HSE predicts that Se_Cl in Rb2PdF2Cl2 (space group Cmmm, No. 65) (1 in 8) has a computed largest Eg near the Fermi energy of 1.623 eV, a computed energy gap between occupied and unoccupied states of 1.623 eV, a cell spin magnetic moment of 1 μ_B and a largest on-site spin moment of 0.484 μ_B.

HSE gives neutral Vac_Al (site 3 of 3) in AgAl5 (space group P4/mmm, No. 123) (24-atom cell) a DOS near EF (about ±0.4 eV) of 0.344 states/eV per atom.

r²SCAN gives the (11-20) surface plane of In4P2AsSb (space group P3m1, No. 156) (4.3 Å film) a computed Eg of 2.02 eV.

GGA-PBEsol gives the (110) surface plane of TiNb2Mo3 (space group P4/mmm, No. 123) (9.0 Å film) an E_vac − EF of 4.56 eV.

r2SCAN+D3(BJ) gives a freestanding sheet of Sn3Ge3S4Se8 an electron affinity (EA) of 5.50 eV.

DFT-LDA gives a freestanding sheet of ZrVS2Se2 (space group P2/m, No. 10) (2 layers) a DOS near EF (about ±0.2 eV) of 0.646 states/eV per atom, a spin polarization P close to the Fermi level of 72.93 % and a largest on-site spin moment of 0.875 μ_B.

r²SCAN predicts that iron disilicide (FeSi2) (space group P42/mnm, No. 136) has a volume of 14.5 Å³ per atom. Measurements on FeSi2 (P4/mmm) find a volume of 12.88 Å³/atom (diffraction).

r2SCAN+rVV10 gives Si_C in V4Au2CN (space group P-3m1, No. 164) (1 in 4) a substitution energy of 4.18 eV.

mTASK gives a freestanding sheet of SbSeCl (space group C2/m, No. 12) (2 layers) an electron affinity (EA) of 4.19 eV.

vdW-DF2 gives the (10-10) surface plane of Sc8Te (space group P-62m, No. 189) (7.2 Å film) an E_vac − EF of 3.63 eV.

optB86b-vdW predicts that cubic Laves phase ytterbium dialuminide has a DOS near EF (about ±0.4 eV) of 0.474 states/eV per atom.

r2SCAN+rVV10 gives the (100) surface plane of beta-nickel diarsenide (4.7 Å film) a DOS near EF (about ±0.2 eV) of 0.605 states/eV per atom.

r²SCAN gives neutral Vac_Bi in La4BiAs2Te (space group P2/m, No. 10) (32-atom cell) a DOS near EF (about ±0.4 eV) of 0.449 states/eV per atom.

r²SCAN gives Sc2AgAuSn2S8 (space group Imm2, No. 44) (remark: doubtful: the gap is so narrow that the bands may be inverted) a harmonic mean of the directional hole effective masses of 0.576 m_0.

PET-MAD-S 1.6+D3(BJ) (machine-learned potential) predicts that Hf3ZrSe5Te3 (space group Cm, No. 8) has a formation energy of -1.35 eV per atom.

GGA-PBEsol predicts that Bi_S (site 2 of 3) in NaScP2S6 (space group Fdd2, No. 43) (1 in 24) has a cell spin magnetic moment of 1 μ_B and a largest on-site spin moment of 0.264 μ_B.

r²SCAN gives the (10-10) surface plane of CsVMo2O8 (space group P-3m1, No. 164) (9.8 Å film) a net spin moment of 0.17 μB per atom.

HSE06+D3(BJ) gives scandium oxide bromide (ScOBr) (space group Pmmn, No. 59) (remark: doubtful) a harmonic mean of the directional hole effective masses of 1.514 m_0.

MVS gives the (010) surface of Mg2ZnTe3 (space group Cc) (6.7 Å film) a computed smallest valence-to-conduction band gap at the same k-point of 2.781 eV.

r2SCAN-L predicts that neutral H_i in Hf3Cu4Si4 (space group C2/m, No. 12) (33-atom cell, from the pure elements) (remark: doubtful: it includes the strain energy of another functional's geometry) has a formation energy E_f of 0.64 eV.

HSE gives the (110) surface plane of HfIrCoIn (space group F-43m, No. 216) (9.0 Å film) a net spin moment of 0.28 μB per atom.

r²SCAN predicts that NbCo4Cu (space group F-43m, No. 216) has a DOS near EF (about ±0.4 eV) of 0.967 states/eV per atom, a spin polarization P close to the Fermi level of -48.59 % and a largest on-site spin moment of 1.683 μ_B.

GGA-PBEsol predicts that the (101) surface of HfTa5Mo4 (space group P4/mmm) (9.5 Å film) has a computed Eg of 0.00 eV.

optPBE-vdW gives Sb_S (site 1 of 7) in Ta2Sn2S7Se (space group P3m1, No. 156) (1 in 28) a substitution energy of 2.03 eV.